Calculations on CsH₄In in I-42m with r²SCAN+rVV10 yield an E_f of -0.1 eV/atom.

With r2SCAN, we obtain for LuNaO₈Pd₆ in Pm-3 an E_f of -1.3 eV/atom.

With r²SCAN+rVV10, we obtain for H₂PdRbTl in P-6m2 an E_f of -0.2 eV/atom.

With PBE, we obtain for Cd₂InPt₂Tl in P-4m2 an E_f of -0.3 eV/atom.

With r2SCAN, we obtain for O₆Pb₃Ti in P4bm an E_f of -1.8 eV/atom.

With r2SCAN, we obtain for Tl2Ba2CuO6 in I4/mmm an E_f of -1.6 eV/atom.

Calculations on CsCu2S2 in I4/mmm with r2SCAN yield an E_f of -0.7 eV/atom.

With r2SCAN, we obtain for Cu₂Lu₂S₃Se in P3m1 an E_f of -1.5 eV/atom.

In experiments on PtGa (P213), the formation enthalpy is -114.6 kJ/mol (298 K, direct synthesis calorimetry). Calculations on PtGa in Pnma with r2SCAN yield an E_f of -0.7 eV/atom.

Calculations on Lu3Ni2Ir4B3 in C222 with r2SCAN yield an E_f of -0.7 eV/atom.

Calculations on Nb2WHTe6 in Cm with r2SCAN yield an E_f of -0.4 eV/atom.

With PBE, we obtain for AgAsPScZn in P3m1 an E_f of -0.6 eV/atom.

Calculations on ZnInGaO4 in R3m with r2SCAN yield an E_f of -1.9 eV/atom.

With optB86b-vdW, we obtain for AuCuI₂ in Pccm an E_f of 0.0 eV/atom.

With r2SCAN, we obtain for MgTe₃ in Im-3m an E_f of -0.4 eV/atom.

Calculations on AgBiBr₆Rb₂ in I4/m with r²SCAN+rVV10 yield an E_f of -1.2 eV/atom.

With r²SCAN+U, we obtain for Co₂MnNiO₆ in R3 an E_f of -1.4 eV/atom.

Calculations on Li₂P₃TlZn₂ in Imm2 with r2SCAN yield an E_f of -0.4 eV/atom.

Calculations on AlC₂O₃ in C2/m with r²SCAN+rVV10 yield an E_f of -1.5 eV/atom.

With r²SCAN+rVV10, we obtain for Ga2Ti7O6 in C2/m an E_f of -2.4 eV/atom.

With PBEsol, we obtain for PbPdTl in F-43m an E_f of -0.1 eV/atom.

With r²SCAN+rVV10, we obtain for CuMnP₂S₆ in C2 an E_f of -0.5 eV/atom.

With r2SCAN, we obtain for PtAg in P63/mmc an E_f of -0.1 eV/atom.

As measured, YZn2 (Imma) has a formation enthalpy of -143.8 kJ/mol, or -0.4968 eV/atom (powder, 298 K, zinc vapour pressure by dew point). Calculations on YZn₂ in Fd-3m with PBEsol yield an E_f of -0.4 eV/atom.

Calculations on P-Cu₂MoS₄ with r²SCAN+rVV10 yield an E_f of -0.5 eV/atom.

Calculations on F₂LuNa₃O₂ in R-3m with r2SCAN yield an E_f of -3.0 eV/atom.

With r2SCAN, we obtain for O₃PbTe in R3m an E_f of -1.1 eV/atom.

With r²SCAN+rVV10, we obtain for Ag₂I₂TeZn in Imm2 an E_f of -0.3 eV/atom.

With HSE06, we obtain for O₆SnSrTe in P312 an E_f of -1.8 eV/atom.

With PBEsol, we obtain for AuBaSi in P-6m2 an E_f of -0.6 eV/atom.

Calculations on SrAl2SiP in P3m1 with r2SCAN yield an E_f of -0.5 eV/atom.

With r2SCAN, we obtain for LiAlTeCl2 in Pmn21 an E_f of -1.5 eV/atom.